Calculated properties

At the MACE-MPA-0 (machine-learned potential) level, delafossite AgInO₂ [R-3m] (under uniaxial strain of +1% in the [11-20] direction) shows a lowest zone-centre optic mode frequency (negative when imaginary) of 74.28 cm⁻¹.
According to PBEsol, Cd₄Zn₂Se₅Te [P3m1] (under an applied pressure of 0.5 GPa) has a lowest zone-centre optic mode frequency (negative when imaginary) of 21.11 cm⁻¹.
At the PET-OMat-S (machine-learned potential) level, Mg4SnSe2Te3 [R3m] (-2% biaxial strain in the (0001) plane) shows a lowest zone-centre optic mode frequency (negative when imaginary) of 46.01 cm⁻¹.
At the r2SCAN level, In₇N₃Sb₄ [R3] shows a lowest zone-centre optic mode frequency (negative when imaginary) of 47.42 cm⁻¹.
According to GAM, intermetallic CrSn₄ [Im-3m] has a lowest zone-centre optic mode frequency (negative when imaginary) of 20.39 cm⁻¹.
At the LDA level, Ba₃OS₂ [P-3m1] shows a lowest zone-centre optic mode frequency (negative when imaginary) of 56.47 cm⁻¹, a one-third of the trace of the high-frequency dielectric tensor of 5.120, an orientationally averaged refractive index in the long-wavelength limit of 2.263 and an optical anisotropy Δn (ne − no) of 0.013.
According to r2SCAN, Mg₂SeTe [P4/mmm] (under +2.25% shear between [100] and [001]) has a lowest zone-centre optic mode frequency (negative when imaginary) of 31.11 cm⁻¹.
According to PBEsol, TaAuCu [P-6m2] has a lowest zone-centre optic mode frequency (negative when imaginary) of 77.63 cm⁻¹, a basal-plane ρe-ph at 300 K of 33.37 uOhm cm, a phonon contribution to the c-axis resistivity at 300 K of 5.880 uOhm cm, a λep of 0.260 and a mean free path le of conduction electrons at 300 K of 10.55 nm.
At the PBEsol level, theta-Al₂O₃ [C2/m] (under an applied pressure of 6 GPa) shows a lowest zone-centre optic mode frequency (negative when imaginary) of 184.1 cm⁻¹, an average κL at 300 K of 41.13 W m⁻¹ K⁻¹ and a lattice thermal conductivity (κxx + κyy + κzz)/3 at 300 K with one isotope per element of 41.21 W m⁻¹ K⁻¹. Experimentally, Al2O3 (R-3c) at ambient pressure has a thermal conductivity of 30 W/(m K) (300 K).
At the PBEsol level, intermetallic ZrTi₃Cu₄ [P4mm] shows a lowest zone-centre optic mode frequency (negative when imaginary) of 47.74 cm⁻¹, a basal-plane ρe-ph at 300 K of 19.57 uOhm cm, a phonon contribution to the c-axis resistivity at 300 K of 22.15 uOhm cm and a mean free path le of conduction electrons at 300 K of 6.042 nm.
According to MACE-MPA-0 (machine-learned potential), Ca2ZrSnN4 [P2/m] has a lowest zone-centre optic mode frequency (negative when imaginary) of 88.22 cm⁻¹.
At the PBEsol level, Y₂PtO₂ (yttrium platinum oxide) [I4/mmm] shows a lowest zone-centre optic mode frequency (negative when imaginary) of 46.85 cm⁻¹.
At the r2SCAN level, intermetallic LaAg₂Al₂ [I4/mmm] shows a lowest zone-centre optic mode frequency (negative when imaginary) of 62.63 cm⁻¹.
According to rVV10, HfVSe₄ (hafnium vanadium selenide) [P2/m] has a lowest zone-centre optic mode frequency (negative when imaginary) of 75.70 cm⁻¹.
At the r2SCAN level, Y₂CN₂O₂ [P-3m1] shows a lowest zone-centre optic mode frequency (negative when imaginary) of 121.1 cm⁻¹, an average κL at 300 K of 9.573 W m⁻¹ K⁻¹, a κph(300 K) perpendicular to the c axis of 10.99 W m⁻¹ K⁻¹, a lattice thermal conductivity in the c direction at 300 K of 6.743 W m⁻¹ K⁻¹ and a lattice thermal conductivity (κxx + κyy + κzz)/3 at 300 K with one isotope per element of 9.577 W m⁻¹ K⁻¹.
According to HSE06, CsCuC₂ (cesium copper carbide) [P4/mmm] has a lowest zone-centre optic mode frequency (negative when imaginary) of 32.05 cm⁻¹.